At the vdW-DF-C09 level, Hf2TaSe6 in R-3 shows a density of states within about 0.2 eV of the Fermi level of 0.424 states/eV per atom.
According to PBEsol, GdCd2 in P6/mmm has a lattice constant a of 4.919 Å, a lattice constant c of 3.373 Å, a density of 8.975 g/cm³, a mean distance to the nearest neighbour of 2.994 Å and a shortest distance between two atoms of 2.840 Å. In the lab, it shows a = 4.941, c = 3.466 Å (powder X-ray diffraction).
At the HSE12s level, Pd2Pt3Fe4 in C2/m shows a density of states within about 0.2 eV of the Fermi level of 0.334 states/eV per atom, a spin polarisation near the Fermi level of -33.75 % and a largest spin moment on one atom of 3.683 μB.
According to r2SCAN, a zinc dopant on an aluminum site in AlHf4Ge7 in C2 (1 out of 4) has a substitution energy of 0.36 eV.